Simulation summary

r2SCAN meta-GGA gives BaNpO4 [Pbcm, orthorhombic] a net magnetic moment of 0.0 μB per atom.
the study of doping limits (r2SCAN+rVV10, against HSE06's band edges) predicts that ordered Cd0.2Zn0.8Te0.8S0.2 [I-4, tetragonal] has a p-type doping limit above the valence-band top of -0.34 eV, a n-type doping limit below the conduction-band bottom of 0.24 eV and a lower doping limit of -0.34 eV.
r2SCAN+rVV10 predicts that Mg2MnWO6 [R3] has a volume of 11 Å³ per atom.
When the (111) surface of Cu2O (Pn-3m) is measured, the ionisation energy is 5.54 eV (cuprite, simple cubic, (111) face, 300 K, photoemission with 6 eV laser light). When Cu2O (cuprite, Pn-3m) is measured, the electron affinity is 3.1 eV (300 K, approximate value). r2SCAN meta-GGA predicts that cuprite Cu2O (111) has a semilocal electron affinity of 4.16 eV and a semilocal ionisation energy of 4.90 eV.